Calculated properties

* Mg2ZrSiO6 [R3, no. 146]: rigid-ion Morse (force field) stiffness matrix element C44 52.18 GPa, isotropic Poisson ratio (VRH) 0.298, polycrystalline longitudinal elastic wave velocity vl 7.858 km/s, speed of sound (shear waves, polycrystal) 4.217 km/s, elastic-constant Debye temperature TD 639.7 K
* CuPdSn [I4/mmm, no. 139]: PET-OMat-S (machine-learned potential) stiffness matrix element C44 40.41 GPa, isotropic Poisson ratio (VRH) 0.349, polycrystalline longitudinal elastic wave velocity vl 4.007 km/s, speed of sound (shear waves, polycrystal) 1.928 km/s, elastic-constant Debye temperature TD 250.2 K
* Al (aluminium): PBEsol stiffness matrix element C44 38.56 GPa, isotropic Poisson ratio (VRH) 0.317, polycrystalline longitudinal elastic wave velocity vl 6.819 km/s, speed of sound (shear waves, polycrystal) 3.527 km/s, elastic-constant Debye temperature TD 464.9 K [experimental value: C44 28.5 GPa (single crystal, 293 K, ultrasonic), Poisson's ratio 0.33 (fcc), longitudinal speed of sound 6420 m/s (298 K, rolled), transverse speed of sound 3.04 km/s (approximate), Debye temperature 398 K (representative value)]
* ordered Ga0.4Al0.6Sb0.2As0.8 [I-4m2, no. 119]: PET-OMat-S (machine-learned potential) stiffness matrix element C44 45.62 GPa
* LiCdPtSn [F-43m, no. 216]: LDA stiffness matrix element C44 63.11 GPa, isotropic Poisson ratio (VRH) 0.359
* Mo5RuAl2 [P-4m2, no. 115]: SevenNet-0 (machine-learned potential) stiffness matrix element C44 56.71 GPa
* YGa2N3 [P-3m1, no. 164]: PET-MAD-S 1.6 (machine-learned potential) stiffness matrix element C44 92.48 GPa, isotropic Poisson ratio (VRH) 0.303, polycrystalline longitudinal elastic wave velocity vl 7.045 km/s, speed of sound (shear waves, polycrystal) 3.743 km/s, elastic-constant Debye temperature TD 559.2 K
* KTlSnF6 [P3m1, no. 156]: SevenNet-0 (machine-learned potential) stiffness matrix element C44 7.60 GPa, isotropic Poisson ratio (VRH) 0.334, polycrystalline longitudinal elastic wave velocity vl 2.662 km/s, speed of sound (shear waves, polycrystal) 1.329 km/s, elastic-constant Debye temperature TD 171.2 K
* Ga3As2Bi [I-4m2, no. 119]: PET-OMAD-S (machine-learned potential) stiffness matrix element C44 37.39 GPa, isotropic Poisson ratio (VRH) 0.277, polycrystalline longitudinal elastic wave velocity vl 3.879 km/s, speed of sound (shear waves, polycrystal) 2.156 km/s, elastic-constant Debye temperature TD 243.0 K
* ordered Sn0.5Ge0.5Te [P4/mmm, no. 123]: LDA (remark: doubtful) stiffness matrix element C44 22.36 GPa, isotropic Poisson ratio (VRH) 0.228, polycrystalline longitudinal elastic wave velocity vl 3.950 km/s, speed of sound (shear waves, polycrystal) 2.345 km/s, elastic-constant Debye temperature TD 254.3 K
* hexagonal molybdenum monophosphide: SevenNet-0 (machine-learned potential) stiffness matrix element C44 102.7 GPa, isotropic Poisson ratio (VRH) 0.364, polycrystalline longitudinal elastic wave velocity vl 6.726 km/s, speed of sound (shear waves, polycrystal) 3.106 km/s, elastic-constant Debye temperature TD 426.2 K [experimental value: Debye temperature 573 K (hexagonal WC-type, single crystal, calorimetric, specific heat)]
* CoPt3AgCd3 [P4mm, no. 99]: PET-OMat-S (machine-learned potential) stiffness matrix element C44 44.40 GPa
* Na [Im-3m]: PBE+D4 stiffness matrix element C44 6.37 GPa, isotropic Poisson ratio (VRH) 0.338 [experimental value: C44 4.2 GPa (300 K), Poisson's ratio 0.34 (bcc, 298 K)]
* ordered LuIn0.5Ga0.5O3 [P-6m2, no. 187]: PBEsol stiffness matrix element C44 80.39 GPa, isotropic Poisson ratio (VRH) 0.328, polycrystalline longitudinal elastic wave velocity vl 5.623 km/s, speed of sound (shear waves, polycrystal) 2.848 km/s, elastic-constant Debye temperature TD 406.4 K
* Ag3Zn3Ga2 [P-6m2, no. 187]: MACE-MPA-0 (machine-learned potential) stiffness matrix element C44 20.50 GPa
* CdPbSTe [R3m, no. 160]: PET-OMat-S (machine-learned potential) stiffness matrix element C44 14.69 GPa, isotropic Poisson ratio (VRH) 0.354, polycrystalline longitudinal elastic wave velocity vl 3.070 km/s, speed of sound (shear waves, polycrystal) 1.459 km/s, elastic-constant Debye temperature TD 161.5 K